Simulation summary

PBEsol predicts that BaCd2P2 (space group P-3m1, No. 164) has a cell volume per atom of 24.8 Å³ per atom. PBE predicts that Zr6CoGa2 (space group P-62m, No. 189) has a cell volume per atom of 19.9 Å³ per atom. Tersoff (force field) predicts that GeSi7 (space group P-43m) (+1% uniaxial strain along [111]) has a cell volume per atom of 20.5 Å³ per atom. Experiment gives PbTe (Fm-3m) a volume of 33.60 Å³/atom (diffraction). MACE-MPA-0 (machine-learned potential) gives PbTe (space group Pm-3m) a cell volume per atom of 32.0 Å³ per atom.